fluorite zirconium oxide by HSE06 -> computed lowest direct bandgap 5.464 eV [experiment: ZrO2 (monoclinic, P21/c): smallest direct gap = 5.3 eV (electron energy loss spectroscopy)]
orthorhombic barium lanthanum nickel oxide BaLaNiO₄ (space group Cmcm) by PBE+U -> volume per atom 14 A^3/atom
trigonal Hg1 N2 Si1 (space group P3m1), under 7.5 GPa pressure by PBE -> volume per atom 12 A^3/atom
monoclinic gallium aluminum indium phosphide Ga₆AlInP₈ (space group Pm), -0.8% [010] uniaxial strain by GFN1-xTB (tight binding) -> volume per atom 23 A^3/atom
Fe2CoNiB4 (space group Pm) by r2SCAN -> DOS within ~0.2 eV of EF 0.380 states/eV per atom, spin polarisation in the vicinity of the Fermi level -39.74 %, largest on-site spin moment 1.159 μ_B
RuNiSi2 (space group P4/mmm) by PBEsol (remark: doubtful) -> Fermi velocity averaged over the Fermi surface 4.836 10⁵ m/s
D022 tantalum trialuminide, under 8 GPa pressure by PBE+SOC -> DOS within ~0.2 eV of EF 0.134 states/eV per atom
Ni (space group Fm-3m) by LDA -> Debye temperature from elastic constants 526.0 K [experiment: Debye temperature = 375 K (fcc, mean value)]
tetragonal Pb1 S1 Se1 Zn1 (space group P4/mmm) by rev-vdW-DF2 -> DOS within ~0.2 eV of EF 0.221 states/eV per atom, Fermi velocity averaged over the Fermi surface 6.897 10⁵ m/s
rhombohedral scandium indium gallium nitride Sc₂In₂GaN₅ (space group R3m) by MACE-MPA-0 (machine-learned potential) -> K0 174 GPa
LuCuNCl (space group P3m1) by PBEsol -> hole effective mass mh* harmonically averaged over directions 1.993 m0
monoclinic Fe1 Li1 O8 Se2 (space group C2/m) by PBE+U -> formation energy per atom -1.4 eV atom⁻¹
orthorhombic lithium digermanate (space group Ccc2), constrained to the Li₂Si₂O₅ lattice by PBEsol -> mean nearest-neighbour distance 1.749 Å, average nearest-neighbor distance at the 4-coordinate Ge site 1.744 Å
tetragonal Cl1 H1 Li2 (space group P4/mbm) by WC -> electron effective mass m* 0.46 m0
trigonal B2 Co2 Na2 O7 (space group P3̄1c) by PBE+U -> volume per atom 13 A^3/atom
orthorhombic O16 Si3 Sn9 (space group C222) by PW91 (remark: doubtful) -> electron effective mass m* 0.49 m0
hexagonal Li-Ba-Bi compound LiBaBi (space group P6̄2m), +2% uniaxial deformation along [0001], cell otherwise fixed by PBE (remark: without LO-TO splitting) -> highest Γ-point phonon frequency 236 1/cm
trigonal magnesium zinc oxide Mg₂ZnO₃ (space group P3̄m1), -1.5% [0001] uniaxial strain by HSE06 -> computed lowest direct bandgap 5.169 eV
Mg2Zn3O5 (space group R3m) by PBE -> computed lowest direct bandgap 1.200 eV [experiment: Zn0.6Mg0.4O (alloy, wurtzite, P63mc): optical gap = 4.35 eV (film, 298 K, approximate, excitonic absorption edge, barrier layers, optical transmittance)]
orthorhombic rubidium zinc vanadium fluoride RbZnVF₆ (space group Imma) by PBE+U -> volume per atom 16 A^3/atom
tetragonal scandium gallium aluminum nitride ScGaAl₂N₄ (space group P4̄2m), under 15 GPa pressure by PBEsol -> lowest Γ-point phonon frequency excluding acoustic modes (imaginary reported as negative) 204.0 1/cm, ⟨ε∞⟩ 5.592
tetragonal BST 50/50 (space group I4mm), (001) plane strained biaxially by -2.4% by r2SCAN -> out-of-plane strain ε⊥ for the (001) orientation 3.592 %
Ti (space group Im-3m) by PBE -> DOS within ~0.2 eV of EF 2.310 states/eV per atom, Fermi velocity averaged over the Fermi surface 2.949 10⁵ m/s
In3SbP2 (space group I-4m2), -1% biaxial strain in the (110) plane by WC -> computed band gap 0.0 eV